Calculated properties

When unstrained La2CdS4 (alloy, I-43d) is measured, the band gap is 2.6 eV (300 K, optical). At the optB88-vdW level, cubic lanthanum cadmium sulfide La2CdS4 (Fd-3m) (same cell size and shape as Lu2CdS4) shows a calculated smallest direct gap of 0.810 eV. According to MACE-MPA-0 (machine-learned potential), monoclinic molybdenum iridium germanide MoIrGe2 (P2_1) ((001)-plane biaxial strain: -0.8%) has a volume of 15 Å³ per atom.